DFT results

Crystal; Symmetry; System; Functional; Remark; Result; experiment
orthorhombic GeSe; -; 2D sheet, 3 monolayers; LAK; -; VBM depth below vacuum 4.68 eV; GeSe (orthorhombic layered, Pnma): ionisation energy 5.48 eV (XPS)
Sc2InGaO6; Cm; point defect F_O (next to 1 Ga), 1 of 18 replaced; PBEsol; -; "net magnetic moment of the simulation cell (spin only) 0.937 μB; largest single-site spin moment (m_max) 0.342 μB"; -
Sb; -; thin (11-20)-oriented layer, ~9 Å thick; PBE; doubtful; density of states N(E) averaged over approximately E_F ± 0.2 eV 0.197 states/eV per atom; -
Rh3Te4; C2/m; -; AM05; doubtful: it includes the strain energy of another functional's geometry; ΔE_f -0.27 eV/atom; -
VN(11-20) surface; P63mc; 8.9-Å-thick slab; PBE; -; work function φ 3.90 eV; VN (Fm-3m): work function 2.75 eV (thermionic emission)
CsBSe3(001) surface; P21/c; 5.9-Å-thick slab; PBE; -; electron affinity χ 2.88 eV; -
RhCo; P-6m2; -; PBE; -; ΔE_f 0.05 eV/atom; -
layered LiTiO2(11-20) surface; -; 8.6-Å-thick slab; PBE; -; density of states N(E) averaged over approximately E_F ± 0.2 eV 0.364 states/eV per atom; -
Ni; Fm-3m; (001) surface, 21.1 Å film; r2SCAN; -; work function φ 4.96 eV; work function 5.22 eV ((001) face)
NiAs-type PtBi(11-20) surface; P63/mmc; 6.5-Å-thick slab; PBE; -; density of states N(E) averaged over approximately E_F ± 0.2 eV 0.558 states/eV per atom; -
Hf3ZrC2N2; Pmm2; neutral point defect V_Hf (site 2 of 3), 32-atom host supercell; r2SCAN; -; density of states N(E) averaged over approximately E_F ± 0.4 eV 0.151 states/eV per atom; -
Al5P2As3; I-4m2; -; PBEsol; -; ΔE_f -0.48 eV/atom; -